Simulation summary

Experiment gives unstrained Ca3SiO (Imma) a band gap of 0.87 eV (powder, diffuse reflectance). Ca3SiO [Imma] (on the lattice of Sr3SiO) was studied in HSE06 hybrid DFT, where its calculated band gap equals 0.9 eV.

In2RhY [Cmcm, orthorhombic] (+0.8% biaxial strain parallel to (100)) was studied in r2SCAN meta-GGA, where its calculated band gap equals 0.0 eV.

B2O6SnTi [R-3, rhombohedral] (biaxially strained by +1.6% in the (11-20) plane, cell otherwise fixed) was studied in HLE17, where its calculated band gap equals 2.1 eV.

Within HSE06 hybrid DFT, Br4CaTl2 [C2/m, monoclinic] is found to have a calculated band gap of 4.2 eV.

TiAlRu2 [C2/m] was studied in GAM, where its calculated band gap equals 0.0 eV.

Within DFT (PBEsol), B2O6PbSi [R-3, rhombohedral] (at the lattice parameters of PbB2GeO6) is found to have a calculated band gap of 4.2 eV.

Within DFT-LDA, TiSTe [P-3m1] (-3% biaxial strain in the (0001) plane) is found to have a calculated band gap of 0.0 eV.

Within HSE06 hybrid DFT, C4Hf3Mo [Pmmm, orthorhombic] is found to have a calculated band gap of 0.0 eV.

Cl2FPb [I4/mmm, tetragonal] was studied in vdW-DF3-opt2, where its calculated band gap equals 0.9 eV.

Within HSE12s+SOC, C3Ta3Ti2W [P3m1, trigonal] is found to have a calculated band gap of 0.0 eV.

Br3Si [R-3, rhombohedral] (P = 4 GPa) was studied in evGW@r2SCAN (remark: doubtful: the step to a band edge, which was taken from another method's bands, may not hold here), where its calculated band gap equals 6.5 eV.

ordered Hf0.5Zr0.5O2 [I-4m2, tetragonal] (-0.75% biaxial strain parallel to (001)) was studied in DD-r2SCANH, where its calculated band gap equals 6.8 eV.